DFT results

We ran PBEsol on monoclinic Cr$_{4}$CoIr$_{3}$C$_{2}$ (Cm) (remark: doubtful) and found that its largest local magnetic moment (spin contribution) is 0.412 μ_B.

In experiments on SrGd2O4 (Pnma), the ordered moment is 6.8 μB (for Gd, 1.6 K, powder neutron diffraction). When cubic SrGd$_{2}$O$_{4}$ (Fd$\bar{3}$m) is calculated with PBEsol, the largest local magnetic moment (spin contribution) is 6.853 μ_B.

When vanadium replacing niobium in tetragonal Cs$_{2}$NaNbOF$_{5}$ (I4mm) (1 in 4) is calculated with HSE12s, the largest local magnetic moment (spin contribution) is 0.850 μ_B.

Experimentally, NaUO3 (Pnma) has an ordered moment of 0.2 μB (for U, roughly, at a low temperature, by neutron diffraction, on a powder). When NaUO3 (Pnma) is calculated with Hartree-Fock, the largest local magnetic moment (spin contribution) is 0.894 μ_B.